Computed values

Compound	Space group	System	lab value	Functional	Remark	Result
CrNiAs	P6̄2m, hexagonal	-	-	r²SCAN	doubtful	DOS near EF (about ±0.2 eV) 0.261 states/eV per atom; spin polarization near the Fermi level 0.67 %
Fe8Co5Ni3	P2/m	-	-	PBEsol	-	DOS near EF (about ±0.4 eV) 0.971 states/eV per atom; spin polarization near the Fermi level -65.74 %; largest atomic spin magnetic moment 2.771 Bohr magnetons
K₆ZnSe₄	P6₃mc, hexagonal	+0.75% isotropic strain within the (0001) plane	-	r²SCAN	-	calculated Eg^dir 2.063 eV
Sn₅CdO₆	P4mm, tetragonal	-	-	r2SCAN+D3(BJ)	-	crystallographic density Dx 6.484 g/cm³; mean distance to the closest neighbouring atom 2.203 Å; lattice parameter a 3.821 Å; c 14.07 Å; avg. NN distance at the Cd site (4 neighbors) 2.202 Å
Ba₂NbZrO₆	P4/mmm, tetragonal	-4.5% isotropic strain within the (100) plane	-	PBEsol	-	Fermi-level density of states 0.179 states/eV per atom; average in-plane stress (tensile positive) -21.52 GPa
RbInZr₂O₆	I4̄2m, tetragonal	pressurized to 6 GPa	-	PBE	without LO-TO splitting	maximum zone-center phonon frequency (no LO-TO splitting) 780 cm^-1
Cu₂ClI	P3m1, trigonal	-	-	GFN1-xTB (tight binding)	-	lowest zone-center optical phonon frequency (negative if imaginary) 45.82 cm^-1
ZrSn3S8	-	sheet	-	PBE	-	CBM effective mass 0.37 m_e
CuCo₂Ni	P4/mmm, tetragonal	-	-	MACE-MPA-0 (machine-learned potential)	without LO-TO splitting	maximum zone-center phonon frequency (no LO-TO splitting) 253 cm^-1
Ga₃AlP₃Sb	Amm2, orthorhombic	-	-	GFN1-xTB (tight binding)	-	G_Hill 33.38 GPa; Hill-averaged Young's modulus 85.96 GPa; VRH Poisson's ratio 0.287; Vickers hardness (empirical model) 5.041 GPa; speed of sound (longitudinal, polycrystalline) 5.285 km/s; vt (polycrystal) 2.886 km/s
Ta3VO10	Amm2	-	-	r2SCAN+rVV10	doubtful	CBM effective mass 1.57 m_e
Cd₂WMoO₈	P2, monoclinic	uniaxial strain ∥ [001]: +1.2%	-	MACE-MPA-0 (machine-learned potential)	-	E_strain 0.738 meV per atom; σ_uniaxial (tensile > 0) 1.527 GPa
Te₃Cl₂	P2₁/c, monoclinic	-	band gap = 1.52 eV	HSE06@PBE	-	calculated Eg^dir 1.889 eV
PdTaNbSe₆	-	nanosheet	-	rVV10	-	DOS near EF (about ±0.2 eV) 0.188 states/eV per atom
RuCo₃NiSi₁₀	Imm2, orthorhombic	+2% isotropic strain within the (001) plane	-	r²SCAN	-	DOS near EF (about ±0.4 eV) 0.342 states/eV per atom; average in-plane stress (tensile positive) 4.725 GPa
Mo2SeTe3	P-6m2	+1% biaxial strain in the (0001) plane	-	rev-vdW-DF2	-	lattice parameter a 3.510 Å; c 27.47 Å; crystallographic density Dx 7.407 g/cm³; mean distance to the closest neighbouring atom 2.679 Å; shortest Mo–neighbor distance in the first coordination shell 2.579 Å; maximum first-shell bond length around molybdenum 2.735 Å
Li₂TaSbN₄	C2/m, monoclinic	-	-	HSE06@PBE	-	calculated Eg^dir 2.151 eV
NaLaTi2O6	Amm2	-2.4% biaxial strain in the (010) plane	-	PBE	doubtful	CBM effective mass 0.58 m_e
RbYSn₂O₆	I4̄2m, tetragonal	-	-	LDA	-	CBM effective mass 0.29 m_e
Hg4SSeTe2	P3m1	-	-	PBEsol	-	E_form -0.2 eV atom⁻¹
Ca6AuGa	C2/m	-	-	PET-OMAD-S (machine-learned potential)	-	lowest zone-center optical phonon frequency (negative if imaginary) -28.02 cm^-1
tetragonal CsO₂	-	biaxially strained by -3.6% in the (001) plane, cell otherwise fixed	-	PBEsol	-	DOS near EF (about ±0.2 eV) 2.068 states/eV per atom; avg. Fermi velocity vF 1.049 10⁵ m/s; E_strain 13.83 meV per atom; average in-plane stress (tensile positive) -2.751 GPa
Al₃Ta₃N₈	Pm, monoclinic	-	-	r²SCAN	doubtful	CBM effective mass 3.00 m_e
zinc-blende AlP	-	biaxially strained by +2.4% in the (110) plane, cell otherwise fixed	-	PET-MAD-S 1.6 (machine-learned potential)	-	lowest zone-center optical phonon frequency (negative if imaginary) 404.5 cm^-1
MgTaNbO₆	P4̄2₁m, tetragonal	+1.5% isotropic strain within the (100) plane	-	r²SCAN	-	harmonic average of the effective mass of holes over crystal directions 2.002 m_e
HfWTi₂O₈	P4̄m2, tetragonal	+1% isotropic strain within the (110) plane	-	PBEsol	-	largest atomic spin magnetic moment 0.492 Bohr magnetons
WS₂	-	nanosheet, lattice parameters set to WSe₂ values	-	PBE	-	VBM depth below vacuum 5.5 eV
Mn₂SeTe	P6̄m2, hexagonal	-0.8% isotropic strain within the (0001) plane	-	rev-vdW-DF2	-	largest atomic spin magnetic moment 3.918 Bohr magnetons
Er₂Mn₂Rh₃C₄	Fmmm, orthorhombic	-	-	PBE	-	E_form -0.2 eV atom⁻¹
Ruddlesden-Popper Sr₂SnO₄	I4/mmm, tetragonal	-	Sr2SnO4 (Cmce): optical gap = 4.6 eV (roughly, at an unstated temperature, by optical absorption)	r2SCANh	-	calculated Eg^dir 4.787 eV
TiS₂	Fd3̄m, cubic	lattice parameters set to SnS₂ values	-	PBEsol	-	lowest zone-center optical phonon frequency (negative if imaginary) -157.8 cm^-1
Zr₂SnPtS₈	-	nanosheet, lattice parameters set to Zr₂SnPtSe₈ values	-	PBE	-	VBM depth below vacuum 6.8 eV